DFT results

Compound  Space group  System  Theory  Remark  Result  measured
Fe-Co compound Fe3Co5  P4mm  Mn-on-Fe substitution (Mn_{Fe}) (site 1 of 3), 1 out of 12  DFT (PBEsol)  -  mean density of states in a window of roughly ±0.4 eV centred on E_F 0.969 states/eV per atom; spin polarization near the Fermi level -54.38 %; net magnetic moment of the simulation cell (spin only) 65.98 μ_B; maximum spin magnetic moment on a single atom 2.895 μ_B  -
magnesium vanadium oxide (MgV2O4)  I41/amd  Na-on-Mg substitution (Na_{Mg}), 1 out of 4  PBEsol+DMFT  not the ground state  largest long-lived d-shell local moment in the paramagnetic state 1.891 μ_B; largest instantaneous d-shell magnetic moment 2.135 μ_B  -
In2AsBi  I-42d  (110) surface plane, 9.2 Å thick layer  sX-LDA  -  ionization potential (IP) 4.81 eV  -
Cs3MnI5  I4/mcm  -  vdW-DF-cx  -  maximum spin magnetic moment on a single atom 4.391 μ_B  -
V-Mo compound V4Mo  R-3m  (0001) surface plane, 13.0 Å thick layer  DFT (PBEsol)  -  surface formation energy 3.26 J m-2  -
strontium sulfide (SrS2)  C2/c  neutral Sr monovacancy (V_{Sr}), 24-site supercell  DFT (r2SCAN)  doubtful: the moment doesn't fit the electron count, so bands are partly filled on this k-mesh  calculated widest DOS gap near the Fermi level E_F 1.456 eV; calculated HOMO-LUMO energy gap ΔE_HL 0.000 eV  SrS2 (C2/c): band gap 2.47 eV (nanostructure, diffuse reflectance)
calcium zinc arsenide (Ca3Zn2As4)  C2/m  -  DFT (r2SCAN)  -  minimum distance between any two atoms 2.478 Å  -
Mg-La-Pd-Al compound MgLaPd2Al  P4/nmm  (100) surface plane, 10.7 Å thick layer  WC  -  mean density of states in a window of roughly ±0.2 eV centred on E_F 0.617 states/eV per atom  -
NiCO5  P1  sheet, 2 layers  r²SCAN+rVV10  doubtful: the run may have ended in a false, metastable or unconverged electronic or spin state  calculated band gap E_g 0.00 eV  -
Sc-Au-Ga compound Sc6Au5Ga  Cmmm  (010) surface plane, 14.3 Å thick layer  DFT (PBEsol)  doubtful  mean density of states in a window of roughly ±0.2 eV centred on E_F 0.683 states/eV per atom  -
Ru-Ni compound RuNi4  Immm  (010) surface plane, 7.1 Å thick layer  PET-OMat-S (machine-learned potential)  -  surface formation energy 2.47 J m-2  -
yttrium scandium nitride (YSc2N3)  P4/nmm  (001) surface plane, 13.8 Å thick layer  vdW-DF-cx  -  ionization potential (IP) 2.86 eV  -